Calculated properties

When the (11-20) surface of AlBN2 (space group R3m) (7.1 Å film) is calculated with LAK, the ionization energy is 5.04 eV.
When a (001)-oriented surface of Sc2MoO6 (space group P4_2/mnm) (13.9 Å slab) is calculated with DFT-PBEsol, the ionization energy is 4.46 eV.
We ran hybrid DFT (HSE06) on a (11-20)-oriented surface of Pb3Se2Te (space group P-3m1) (8.8 Å slab) and found that its ionization energy is 5.08 eV.
When a 2D form of InAt3 (space group C2/m) (2 ML) is calculated with MS-B86bl, the ionization energy is 5.75 eV.
We ran TM on a thin film exposing the (110) face of ordered InP0.5Sb0.5 (thickness: approx. 9 Å) and found that its ionization energy is 4.92 eV.
We ran MVS on a (001)-oriented surface of SnO2 (space group Pnma) (5.6 Å slab) and found that its ionization energy is 8.31 eV. When SnO2 (rutile, P42/mnm) is measured, the ionisation energy is 8.5 eV.
When the (010) surface of Ba2PdPH (space group P21/m) (8.8 Å film) is calculated with DFT (LDA), the ionization energy is 2.83 eV.
When a (11-20)-oriented surface of ordered Mg0.4Zn0.6S0.6Te0.4 (space group R3m) (4.1 Å slab) is calculated with hybrid DFT (HSE06), the ionization energy is 6.58 eV.
When a (001)-oriented surface of Ba2VO4 (space group I4/mmm) (19.9 Å slab) is calculated with MS0, the ionization energy is 1.36 eV.
When a 2D form of ordered In0.5Ga0.5Se (space group Pmm2) (1-layer) is calculated with vdW-DF2, the ionization energy is 6.18 eV.
When a (100)-oriented surface of B2NP (space group Pmn2_1) (10.0 Å slab) is calculated with hybrid DFT (HSE06), the ionization energy is 5.82 eV.
When a (11-20)-oriented surface of RbScHgBr6 (space group P312) (10.6 Å slab) is calculated with DFT-PBEsol, the ionization energy is 6.84 eV.